Calculated properties

When PtBaSe3 [P6_3/mmc, No. 194] is calculated with r2SCAN+rVV10, the formation energy per atom is -1.10 eV/atom. We ran DFT-HSE06 on zinc-blende BeTe (temperature: 300) and found that its lattice thermal conductivity along the most conductive direction at room temperature from the Boltzmann transport equation with HSE06 is 87.17 W m-1 K-1, its κL,avg (300 K, isotopically pure, BTE, HSE06) is 189.67 W m-1 K-1, its HSE06-BTE ratio of four-phonon to total scattering for heat-conducting modes at room temperature is 10.4 %, its thermal-conductivity-weighted median phonon mean free path at room temperature from HSE06 BTE calculations is 185.9 nm, its lattice contribution to the a-axis thermal conductivity at room temperature (HSE06 + BTE) is 87.17 W m-1 K-1 and its lattice thermal conductivity along the b axis at room temperature from the Boltzmann transport equation with HSE06 is 87.17 W m-1 K-1. When WZ GaAs (temperature: 300, bands: hse06, carriers: electrons, doping: 18) is calculated with AMSET (r2SCAN's bands fitted to HSE06's, without spin-orbit coupling), the thermoelectric power at room temperature for an n-type carrier density of 10¹⁸/cm³ (AMSET) is -203 μV/K, the peak n-type thermoelectric power factor S²σ at room temperature from AMSET is 23.3 μW/(cm K²), the (S²σ)_max along the best-performing axis (n-type, T = 300 K, AMSET) is 30.6 μW/(cm K²), the best-to-worst-axis S²σ ratio at room temperature from AMSET, at the electron concentration that maximizes the best-axis S²σ is 3.3 and the peak dimensionless figure of merit for electron carriers at room temperature with an assumed phonon thermal conductivity κph is 0.35. When As2Te2Se [R-3m] is calculated with r2SCAN+D4, the crystal density is 5.99 g/cm3 and the energy relative to competing phases is 5 meV atom⁻¹. We ran DFT-r2SCAN on TaLi3Te4 [I-42m, No. 121] and found that its formation energy per atom is -0.75 eV/atom. We ran optB88-vdW on SbOCl [R-3, No. 148] and found that its formation energy per atom is -1.30 eV/atom. As measured, SbOCl (P21/c) has a formation enthalpy of -374 kJ/mol, or -1.292 eV per atom. When Ti3Sb [Pm-3n] is calculated with DFT-r2SCAN, the shear elastic modulus is 64 GPa and the Young's modulus E is 164 GPa. When WTaSe [P4/nmm, No. 129] is calculated with DFT-r2SCAN, the ratio of the second-largest to the largest principal plasma energy is 1, the planar-surface αs is 42 %, the T_vis (daylight, 10 nm thick film) is 28 %, the −ε1/ε2 at 633 nm is 0.01, the reflectance (633 nm) is 55 % and the difference in reflectivity between polarization directions at a wavelength of 633 nm is 13 points.